Calculated properties

Calculations on rhombohedral MgZnGe2O6 (space group R3) (at the lattice parameters of MgZnSn2O6) with TASK yield a hole mass (harmonic mean over directions) of 1.958 m_e.
With HSEsol, we obtain for trigonal VSnPtSe6 (space group P3m1) a calculated band gap of 0.00 eV.
Calculations on rhombohedral CoNi3Si4 (space group R3) with DFT (r2SCAN) (remark: doubtful: it includes the strain energy of another functional's geometry) yield an energy of formation of -0.42 eV per atom.
With DFT (PBEsol), we obtain for orthorhombic InGa2AlSb4 (space group Pmm2) a bulk modulus of 50 GPa.
Calculations on rhombohedral Zn2SnSiO6 (space group R3) ((0001)-plane biaxial strain: +2.4%) with PET-MAD-S 1.6 (machine-learned potential) yield a volume of 10.5 Å³ per atom.
Calculations on monoclinic BaMn3Fe4O12 (space group C2/m) with PBE+U yield a lattice constant a of 10.75 Å, a lattice constant b of 7.566 Å, a lattice constant c of 7.600 Å and a β of the conventional cell of 134.8 °.
With PET-OMAD-S (machine-learned potential), we obtain for tetragonal Cs2CuBiBr6 (space group P4/mmm) an energy of formation of -1.14 eV per atom.
Calculations on rhombohedral Ti4Pt3NiGe4 (space group R3m) with DFT (r2SCAN) yield a lattice constant a of 4.154 Å, a lattice constant c of 40.73 Å, a density of 9.216 g/cm³ and a mean distance to the nearest neighbour of 2.512 Å.
Calculations on hexagonal LiMg7 (space group P-6m2) (under biaxial strain of +1% in the (0001) plane, other dimensions fixed) with MEAM (force field) yield a lowest optical phonon at the zone centre (negative if imaginary) of 105.8 cm⁻¹.
With DFT (PBE), we obtain for tetragonal VNi9Ga2 (space group P4/mmm) an energy of formation of -0.30 eV per atom.
Calculations on trigonal TaZr2Si3C6 (space group P3m1) with PET-MAD-S 1.6 (machine-learned potential) (remark: without LO-TO splitting) yield a top optical phonon of 843 cm⁻¹.
With rev-vdW-DF2, we obtain for a two-dimensional structure of MnSiS3 an energy of formation of -0.53 eV per atom.
With DFT (PBE), we obtain for rutile (TiO2) a lowest optical phonon at the zone centre (negative if imaginary) of -101.6 cm⁻¹.
Calculations on trigonal LaIn2N3 (space group P-3m1) with DFT (PBEsol) yield an elastic constant C33 of 262.9 GPa and an elastic constant C44 of 62.43 GPa.
With CHGNet 0.3.0 (machine-learned potential), we obtain for cubic CaSrFeBiO6 (space group F-43m) (remark: not the ground state) a volume of 13.7 Å³ per atom.
With GFN1-xTB (tight binding), we obtain for orthorhombic CSi5 (space group Imm2) (under 2 GPa) a volume of 17.5 Å³ per atom.
With DFT (PBE), we obtain for rhombohedral GeSi3 (space group R3m) a lowest optical phonon at the zone centre (negative if imaginary) of 94.55 cm⁻¹.
Calculations on AlN ([0001], [11-20] shear strain component = +1.2%) with GW (G₀W₀@PBE) yield a calculated band gap of 5.86 eV. Experimentally, unstrained AlN (2H, P63mc) has a band gap of 6.2 eV (300 K).
With DFT (PBE), we obtain for BaSrTiSnO6 (space group F-43m) a volume of 13.7 Å³ per atom.
Calculations on a two-dimensional structure of InSbTe2Se with DFT (PBEsol) yield a calculated smallest direct gap of 0.872 eV.
With DFT (PBE), we obtain for K6FeBi5 (space group Pmmn) a net moment of 0.25 μB per atom.
Calculations on tetragonal WMoO6 (space group P4mm) ((001)-plane biaxial strain: -0.75%) with PET-MAD-S 1.6 (machine-learned potential) yield a lowest optical phonon at the zone centre (negative if imaginary) of -139.3 cm⁻¹.
With DFT (PBE), we obtain for Cu2NiSn (space group F-43m) a bulk modulus of 135 GPa.
Calculations on rhombohedral Al2AsSb (space group R3m) ((10-10)-plane biaxial strain: +1.6%) with SevenNet-0 (machine-learned potential) yield an energy relative to the unstrained cell of 3.689 meV/atom and a mean in-plane stress, positive in tension of 1.373 GPa.
With PET-OMat-S (machine-learned potential), we obtain for NbP (space group P-6m2) a shear modulus (Hill average) of 116.2 GPa, a Young's modulus (Hill average) of 287.9 GPa, an energy relative to the I41md structure of -6.63 meV/atom, a Poisson's ratio (Hill average) of 0.239, a longitudinal speed of sound in a polycrystal of 7.308 km/s and a transverse speed of sound in a polycrystal of 4.280 km/s.
Calculations on monoclinic CuNbO3 (space group Cc) with DFT (r2SCAN) yield a shortest distance from Cu to another atom of 1.963 Å.
With DFT (PBEsol), we obtain for TiSnSi2O8 (space group P3) (at 4.5 GPa) a change in volume of -11.93 %.
Calculations on monoclinic IrPtSi2 (space group P21/m) with DFT (PBEsol) yield a shortest distance from Pt to its first shell of neighbours of 2.444 Å and a longest distance from Pt to its first shell of neighbours of 3.001 Å.
Calculations on Cu3AsS4 (space group Pmn21) with PET-MAD-S 1.6 (machine-learned potential) yield a volume of 18.1 Å³ per atom. As measured, Cu3AsS4 (Pmn21) has a volume of 18.46 Å³/atom (diffraction).
With DFT (PBE), we obtain for tetragonal NbCo2Al (space group P4/mmm) an elastic constant C13 of 144.9 GPa, an elastic constant C33 of 292.0 GPa, an elastic constant C44 of 114.7 GPa, a Drude plasma energy (mean over directions) of 5.172 eV, a Drude plasma energy (in the basal plane) of 5.152 eV and a Drude plasma energy (along c) of 5.211 eV.
Calculations on rhombohedral WHfCSi (space group R3m) with r2SCAN+rVV10 yield a mean Fermi velocity of 3.815 10⁵ m/s.
With DFT (PBEsol), we obtain for hexagonal TaVN2 (space group P-6) ([1-100], [11-20] shear strain component = +5.4%) a mean distance to the nearest neighbour of 1.966 Å, a shortest distance from V to its first shell of neighbours of 1.884 Å and a longest distance from V to its first shell of neighbours of 2.106 Å.